hexagonal Ni<sub>3</sub>Ag<sub>3</sub>Sn<sub>2</sub> (P-6m2)
functional: TM
E<sub>f</sub>: -0.01 eV/atom

tetragonal HfS (I4<sub>1</sub>md), in the TiS lattice
functional: BLYP
remark: without LO-TO splitting
highest Γ-point phonon frequency: 403 cm^-1

tetragonal InHCl (I4/mmm), pressurized to 6 GPa
functional: HSE06 hybrid DFT
calculated band-gap energy: 2.69 eV

hexagonal CrSi<sub>2</sub>, (0001) biaxial strain, ε<sub>∥</sub> = -3%, ε<sub>⊥</sub> = 0
functional: HSE06 hybrid DFT
calculated lowest direct band-gap energy E<sub>dir</sub>: 1.752 eV
E(ε) − E(0): 38.60 meV per atom
average in-plane normal stress (+ tensile, − compressive): -19.48 GPa
measured: unstrained CrSi2 (P6222): smallest direct gap = 0.67 eV (optical absorption)

tetragonal CsRbLi<sub>2</sub>Se<sub>2</sub> (P4mm)
functional: HSE06 hybrid DFT
E<sub>f</sub>: -1.29 eV/atom

rhombohedral LaNi<sub>2</sub>Mg (R-3m)
functional: HSE12s+SOC
average DOS within approximately ±0.2 eV of the Fermi level: 0.460 states/eV per atom
Fermi velocity averaged over the Fermi surface: 5.077 10⁵ m/s

ZrPbPtS6 (P3m1)
functional: rVV10
minimum optical phonon frequency ω<sub>min</sub> at the Γ point (imaginary modes negative): 21.21 cm^-1

IrPS (P213), +3.6% uniaxial strain along [001]
functional: DFT (PBEsol)
calculated band-gap energy: 1.63 eV

orthorhombic Si<sub>3</sub>C (Imm2), -4.5% (001) biaxial strain
functional: DFT-LDA
average DOS within approximately ±0.2 eV of the Fermi level: 0.252 states/eV per atom
E(ε) − E(0): 38.21 meV per atom
average in-plane normal stress (+ tensile, − compressive): -8.894 GPa

trigonal TiWNi<sub>2</sub>Zn<sub>2</sub> (P-3m1)
functional: AM05
volume per atom: 12.8 Å³ per atom

γ-Ge<sub>3</sub>N<sub>4</sub> (Fd-3m), -1% [001] uniaxial strain
functional: PET-OMAD-S (machine-learned potential)
remark: without LO-TO splitting
highest Γ-point phonon frequency: 824 cm^-1
measured: unstrained Ge3N4 (Fd-3m): highest zone-centre phonon = 854 cm⁻¹ (polycrystal, Raman)

orthorhombic PtNiCuRu (Pmmm)
functional: vdW-DF-cx
volume per atom: 12.8 Å³ per atom

Pt6ZnSb (Fm-3m)
functional: HSE06 hybrid DFT
minimum optical phonon frequency ω<sub>min</sub> at the Γ point (imaginary modes negative): -52.13 cm^-1

tetragonal Pt<sub>2</sub>AuCu (P4/mmm)
functional: HSE06 hybrid DFT
bulk modulus B: 197 GPa

BaTiS3 (C2/m)
functional: rev-vdW-DF2
volume per atom: 23.1 Å³ per atom
measured: BaTiS3 (P63/mmc): volume = 22.92 Å³/atom (diffraction)

tetragonal SrCa<sub>3</sub>Ni<sub>4</sub>C<sub>4</sub> (I-42m)
functional: PET-OMat-S (machine-learned potential)
volume per atom: 16.6 Å³ per atom

Ta2WSiC4 (P3m1), +1.6% biaxial strain in the (0001) plane
functional: r²SCAN+SOC
volume per atom: 13.1 Å³ per atom

rhombohedral MgTiF<sub>6</sub> (R-3)
functional: DFT (PBEsol)
E<sub>f</sub>: -3.50 eV/atom

WNi4 (I4/m), +2.4% uniaxial strain along [110]
functional: DFT (PBEsol)
average DOS within approximately ±0.2 eV of the Fermi level: 0.904 states/eV per atom
E(ε) − E(0): 4.740 meV per atom
uniaxial stress (tension positive): 5.713 GPa

rhombohedral BaIrNiCu (R3m), +0.8% (0001) biaxial strain
functional: HSE06 hybrid DFT
remark: without LO-TO splitting
highest Γ-point phonon frequency: 227 cm^-1

LaAu2In2 (I4/mmm)
functional: r2SCAN meta-GGA
E<sub>f</sub>: -0.70 eV/atom

orthorhombic IrRuCu<sub>2</sub>Al<sub>4</sub> (Cmm2)
functional: r2SCAN meta-GGA
ρ: 8.293 g/cm³
avg. NN distance r<sub>NN</sub>: 2.544 Å
a-axis lattice constant: 5.079 Å
unit-cell edge length b: 8.091 Å
cell parameter along the c axis: 5.149 Å
⟨d<sub>NN</sub>⟩ (Ru site, 14-fold coordination): 2.753 Å

tetragonal Ba<sub>2</sub>SeH<sub>2</sub> (I4/mmm), (100) biaxial strain, ε<sub>∥</sub> = +1%, ε<sub>⊥</sub> = 0
functional: HISS
calculated lowest direct band-gap energy E<sub>dir</sub>: 3.224 eV
E(ε) − E(0): 1.406 meV per atom
average in-plane normal stress (+ tensile, − compressive): 0.918 GPa

trigonal LiSi (P3m1)
functional: r²SCAN+D3(BJ)
average DOS within approximately ±0.2 eV of the Fermi level: 0.067 states/eV per atom